DFT results

Task: estimate the PBE result for TaTiO4 in Cmmm (+0.75% biaxial strain in the (100) plane).
Answer: electronic DOS in a window of about ±0.2 eV centered on the Fermi energy 0.531 states/eV per atom, spin polarization near E_F 61.49 %, largest on-site spin moment 0.530 Bohr magnetons, strain energy E_s 1.696 meV/atom and average in-plane stress (tensile positive) 3.414 GPa

Task: estimate the PET-OMat-S (machine-learned potential) result for CdSnS2 in R-3m (remark: without LO-TO splitting).
Answer: ω_max(Γ) 220 cm-1

Task: estimate the PBE result for LuSnPBr in R3m (-0.75% uniaxial strain along [0001]).
Answer: electronic DOS in a window of about ±0.2 eV centered on the Fermi energy 0.585 states/eV per atom and avg. Fermi velocity v_F 2.507 10⁵ m/s

When unstrained MnSi (cubic B20, P213) is measured, the ordered moment is 0.4 μB (for Mn, helimagnetic ordered state).
Q: What does revTPSS give for FeSi-type MnSi (-1.5% biaxial strain in the (001) plane)?
A: The electronic DOS in a window of about ±0.2 eV centered on the Fermi energy is 0.518 states/eV per atom, the spin polarization near E_F is -70.51 % and the largest on-site spin moment is 1.052 Bohr magnetons.

Q: What does LAK give for Ge2Ga2Te5 in P-3m1 (remark: doubtful: it includes the strain energy of another functional's geometry)?
A: The ΔH_f is -0.01 eV/atom.

Q: What does vdW-DF-cx give for Ge4SSe2Te in Pm (remark: doubtful: it includes the strain energy of another functional's geometry)?
A: The ΔH_f is -0.22 eV/atom.

Q: What does MEAM (force field) give for rock-salt TiN in Fm-3m (+1% uniaxial strain along [001]) (remark: without LO-TO splitting)?
A: The ω_max(Γ) is 470 cm-1.

Task: estimate the LDA (VWN)+SOC result for GaAs in P63/mmc (at 12 GPa).
Answer: Fermi-level density of states 0.372 states/eV per atom

When unstrained CoGe (P213) is measured, the band gap is 0 eV (metallic, no gap).
Task: estimate the PBEsol result for monoclinic CoGe (+2.4% biaxial strain in the (001) plane, other dimensions held).
Answer: computed band gap 0.00 eV

Q: What does PET-OMat-S (machine-learned potential) give for Hf2Zr3MoN6 in Cm (-0.75% biaxial strain in the (100) plane)?
A: The strain energy E_s is 1.940 meV/atom and the average in-plane stress (tensile positive) is -3.563 GPa.

Q: What does PET-OMat-S (machine-learned potential) give for B33 CuZr (+3% biaxial strain in the (100) plane)?
A: The strain energy E_s is 16.57 meV/atom and the average in-plane stress (tensile positive) is 4.952 GPa.

Q: What does LDA give for SrCaSn2O6 in Imm2?
A: The ΔH_f is -2.57 eV/atom.

Task: estimate the r2SCAN result for IrPdSi2 in Pmn21 (remark: doubtful: it includes the strain energy of another functional's geometry).
Answer: ΔH_f -0.66 eV/atom

Q: What does PBE give for Li2CaSi in Fm-3m (remark: doubtful)?
A: The electronic DOS in a window of about ±0.4 eV centered on the Fermi energy is 0.064 states/eV per atom.

Q: What does AM05 give for Mg2Pb in Fm-3m (on the lattice of Mg2Sn) (remark: without LO-TO splitting)?
A: The ω_max(Γ) is 240 cm-1.

Task: estimate the SevenNet-l3i5+D3(BJ) (machine-learned potential) result for Mg2ZnO3 in P-3m1 (-1.2% uniaxial strain along [0001]).
Answer: cell volume per atom 9.5 Å^3/atom

Task: estimate the PBE+D3(BJ) result for HfSSe in P3m1 (+2.4% shear strain between [11-20] and [1-100]).
Answer: ⟨d_NN⟩ 2.589 Å, d_min(Hf–first shell) 2.532 Å and longest Hf–neighbour distance in the first coordination sphere 2.684 Å

Task: estimate the LDA result for MnCoPt3Ni3 in P-4m2 (-1.5% biaxial strain in the (001) plane).
Answer: cell volume per atom 11.9 Å^3/atom

Q: What does HSE06@PBE give for Na2BiSbO4 in P1?
A: The computed band gap is 2.13 eV.

Q: What does PBE give for Ba2AlNbO6 in Fm-3m (remark: doubtful)?
A: The hole effective mass (harmonic mean over directions) is 1.469 m_0.

Q: What does MACE-MPA-0 (machine-learned potential) give for Ga6N5P in Cm (remark: without LO-TO splitting)?
A: The ω_max(Γ) is 552 cm-1.

Q: What does r2SCAN give for Nb8As3P5 in Cm (+2% biaxial strain in the (001) plane)?
A: The lattice constant a is 12.30 Å, the b lattice parameter is 3.443 Å, the lattice constant c is 13.38 Å, the crystal density is 6.871 g/cm^3, the ⟨d_NN⟩ is 2.571 Å and the d_min(Nb–first shell) is 2.542 Å.

Q: What does r²SCAN+D3(BJ) give for CdCl2 in R-3m (+1.5% biaxial strain in the (0001) plane, other dimensions held)?
A: The softest optical mode frequency at q = 0 (negative if unstable) is 134.1 cm-1.

Q: What does vdW-DF give for IrOS in P3m1 (remark: without LO-TO splitting)?
A: The ω_max(Γ) is 397 cm-1.

Task: estimate the PBEsol result for ordered Sn0.25Si0.75O2 in C2.
Answer: ΔH_f -2.50 eV/atom

Task: estimate the PBE result for YReFe2Si2 in Cmmm.
Answer: net spin moment 0.55 μB per atom

Task: estimate the r2SCAN result for GeC3O8 in C2 (on the lattice of SiC3O8).
Answer: computed minimum direct band gap 5.343 eV

Q: What does PBE give for TiSiC2 in R3m?
A: The cell volume per atom is 12.0 Å^3/atom.

Q: What does PBEsol give for Ru3NiSi8 in Cmmm?
A: The ΔH_f is -0.37 eV/atom.

Task: estimate the PBE result for ordered Sc0.8Al0.2N in R-3m (+1% biaxial strain in the (0001) plane).
Answer: strain energy E_s 3.092 meV/atom and average in-plane stress (tensile positive) 4.715 GPa

Task: estimate the PBE result for Ti6CN5 in P-3m1.
Answer: ΔH_f -1.61 eV/atom

Task: estimate the PBEsol result for ordered GeS0.2Te0.8 in Cm (+2.4% biaxial strain in the (001) plane).
Answer: strain energy E_s 5.945 meV/atom and average in-plane stress (tensile positive) 1.640 GPa